DFT results

Task: estimate the r²SCAN result for trigonal Pb2CdS3 (No. 164).
Answer: average volume per atom 24.4 Å³ per atom

Q: What does mBEEF give for monoclinic CoNiCu10 (No. 12)?
A: The average volume per atom is 11.2 Å³ per atom.

Q: What does GAM give for chalcopyrite CdGeAs2 (I-42d)?
A: The average volume per atom is 27.6 Å³ per atom.

Task: estimate the TM result for cubic Zr3Rh (No. 223).
Answer: average volume per atom 19.7 Å³ per atom

Task: estimate the r²SCAN result for Mn2FeZn (F-43m).
Answer: average volume per atom 13.8 Å³ per atom

Task: estimate the MACE-MPA-0 (machine-learned potential) result for tetragonal La5YAu4Ag2 (No. 107).
Answer: average volume per atom 26.8 Å³ per atom

Q: What does r²SCAN give for orthorhombic Au2InGaO4 (No. 51)?
A: The average volume per atom is 13.3 Å³ per atom.

Task: estimate the r2SCAN+SOC result for tetragonal SrAuSF (No. 129).
Answer: average volume per atom 18.6 Å³ per atom

Task: estimate the HISS result for orthorhombic Al2Sn2Se3S (No. 42) (-1.5% uniaxial deformation along [010]).
Answer: average volume per atom 25.5 Å³ per atom

Task: estimate the HSE06 result for CsTaAs2 (I-42d).
Answer: average volume per atom 38.6 Å³ per atom

Task: estimate the r²SCAN result for rhombohedral SnCd3SSe3 (No. 160).
Answer: average volume per atom 23.4 Å³ per atom

Q: What does r²SCAN give for cubic Ta2WNb (No. 216)?
A: The average volume per atom is 17.4 Å³ per atom.

Q: What does r²SCAN give for orthorhombic ordered Hf0.5Ti0.5Se2 (No. 31)?
A: The average volume per atom is 25.4 Å³ per atom.

Task: estimate the r²SCAN result for Fe8Sb3As (I4mm).
Answer: average volume per atom 15.8 Å³ per atom

Q: What does HSE12s+SOC give for SrAuPdSi2 (I-4m2)?
A: The average volume per atom is 19.0 Å³ per atom.

Measurements on unstrained ZnS (F-43m) find a volume of 20.51 Å³/atom (diffraction).
Task: estimate the PET-MAD-S 1.6 (machine-learned potential) result for sphalerite (zinc sulfide) ((110) in-plane biaxial strain of -1%).
Answer: average volume per atom 19.3 Å³ per atom

Task: estimate the MACE-MPA-0 (machine-learned potential) result for orthorhombic CuZr3N (No. 47).
Answer: average volume per atom 17.2 Å³ per atom

Q: What does PBEsol give for tetragonal Cs2Mg2PBi (No. 99)?
A: The average volume per atom is 32.5 Å³ per atom.

Q: What does PET-OMAD-S (machine-learned potential) give for tetragonal Pd2AuZn3 (No. 123)?
A: The average volume per atom is 14.2 Å³ per atom.

Task: estimate the MACE-MPA-0 (machine-learned potential) result for rhombohedral SrAg2Cu (No. 160).
Answer: average volume per atom 24.1 Å³ per atom

Task: estimate the HSE06+D3(BJ) result for orthorhombic N3Cl (chlorine azide) (No. 36).
Answer: average volume per atom 18.1 Å³ per atom

Task: estimate the Stillinger-Weber (force field) result for monoclinic Cd3SSe2 (No. 8).
Answer: average volume per atom 26.7 Å³ per atom

Task: estimate the r2SCAN+rVV10 result for tetragonal Ir10NiAg (No. 139).
Answer: average volume per atom 14.0 Å³ per atom

Q: What does r²SCAN give for rhombohedral In4PAsSb2 (No. 160) (at p = 1.5 GPa)?
A: The average volume per atom is 30.2 Å³ per atom.